{"compound": "Ge₂Ga₂O₅", "space_group": "P3̄m1", "method": "rVV10", "lowest zone-centre optic mode frequency (negative when imaginary) [cm-1]": -158.9}
{"compound": "MoW₃S₈", "space_group": "Imm2", "system": "under biaxial strain of -1.6% in the (001) plane", "method": "optB88-vdW", "theoretical band gap [eV]": 0.75, "experiment": "Mo0.25W0.75S2 (alloy, P63/mmc): optical gap 1.9 eV (1 layer, reflectance contrast at room temperature)"}
{"compound": "Pt₂Al₃", "space_group": "P3̄m1", "method": "DFT-r2SCAN", "average DOS within approximately ±0.2 eV of the Fermi level [states/eV per atom]": 0.164, "melting temperature [K]": 1804, "experiment": "melting point 1527 °C"}
{"compound": "Ag₃Cu₃Sn₂", "space_group": "Pmm2", "system": "under biaxial strain of +1.5% in the (001) plane", "method": "PW91", "average DOS within approximately ±0.2 eV of the Fermi level [states/eV per atom]": 0.251}
{"compound": "zincblende CuBr", "method": "DFT-PBE", "remark": "doubtful: it includes the strain energy of another functional's geometry", "energy relative to the Pa3̄ phase [meV/atom]": 4.83}
{"compound": "C₃Si", "space_group": "P3m1", "method": "DFT-PBEsol", "a [Å]": 2.808, "cell parameter along the c axis [Å]": 4.718, "volumetric mass density [g cm⁻³]": 3.305, "mean NN distance [Å]": 1.644, "distance from silicon to the closest atom in its first coordination shell [Å]": 1.785, "distance from silicon to the furthest atom in its first coordination sphere [Å]": 1.903}
{"compound": "Al2NP", "space_group": "R3m", "system": "+0.5% uniaxial strain along [1-100]", "method": "DFT-r2SCAN", "average volume per atom [Å³ per atom]": 15.0}
{"compound": "ZrTiGeSi₃", "space_group": "C2", "method": "PET-OMat-S (machine-learned potential)", "average volume per atom [Å³ per atom]": 16.0}
{"compound": "GeO", "system": "free-standing 2D crystal", "method": "DFT-PBEsol", "remark": "without LO-TO splitting", "maximum zone-center phonon frequency (no LO-TO splitting) [cm-1]": 573}
{"compound": "LiCdMnF6", "space_group": "C2/c", "method": "PBE+U", "maximum atom-resolved spin moment [μ_B]": 3.830}
{"compound": "rock-salt HfN", "space_group": "Fm-3m", "method": "AM05", "average volume per atom [Å³ per atom]": 11.3, "experiment": "volume 11.53 Å³/atom (diffraction)"}
{"compound": "CdSn₅O₆", "space_group": "Pmm2", "method": "PBE+D3(BJ)", "formation energy [eV per atom]": -1.26}
{"compound": "Ge₂SSe", "system": "free-standing 2D crystal, biaxial in-plane strain ε = +1%", "method": "HSEsol", "theoretical minimum vertical band gap [eV]": 1.564}
{"compound": "SrSnHf2O6", "space_group": "P4/mmm", "method": "DFT-PBE", "theoretical band gap [eV]": 3.02}
{"compound": "IrNi₂Cu₂Al₅", "space_group": "Cm", "method": "vdW-DF-cx", "average DOS within approximately ±0.2 eV of the Fermi level [states/eV per atom]": 0.363}
{"compound": "TaReB", "space_group": "Fmmm", "method": "DFT-PBE", "average DOS within approximately ±0.2 eV of the Fermi level [states/eV per atom]": 0.603}
{"compound": "AlNbSb₂Cl₂", "space_group": "P2/m", "method": "PBE+D3(BJ)", "formation energy [eV per atom]": -0.39}
{"compound": "sinoite (Si₂N₂O)", "method": "DFT-PBE", "a [Å]": 8.966, "length of lattice vector b [Å]": 5.549, "cell parameter along the c axis [Å]": 4.898, "volumetric mass density [g cm⁻³]": 2.731, "mean NN distance [Å]": 1.677, "distance from silicon to the closest atom in its first coordination shell [Å]": 1.639, "experiment": "a = 8.871, b = 5.491, c = 4.85 Å (diffraction, on the paper's own axes), density 2.84 g/cm³ (sinoite)"}
{"compound": "SnSi7C8", "space_group": "P3m1", "method": "GFN1-xTB (tight binding)", "effective mass of electrons [m_0]": 0.85}
{"compound": "Cd₄HfSnO₈", "space_group": "P2/m", "method": "DFT-PBEsol", "average volume per atom [Å³ per atom]": 12.8}
{"compound": "BaZrO₂Se", "space_group": "P4/mmm", "method": "DFT (LDA)", "formation energy [eV per atom]": -2.75}
{"compound": "W2Se3Te", "space_group": "P-6m2", "system": "P3m1 order with 9% unlike pairs", "method": "PBE+D3(BJ)", "volumetric mass density [g cm⁻³]": 9.696, "mean NN distance [Å]": 2.585, "a [Å]": 3.332, "cell parameter along the c axis [Å]": 26.08}
{"compound": "α-Si3N4", "space_group": "P31c", "method": "DFT-r2SCAN", "theoretical band gap [eV]": 5.31, "experiment": "optical gap 5.6 eV (powder, diffuse reflectance edge)"}
{"compound": "AlB2-type ScB₂", "method": "CHGNet 0.3.0 (machine-learned potential)", "average volume per atom [Å³ per atom]": 10.1, "experiment": "volume 10.08 Å³/atom (diffraction)"}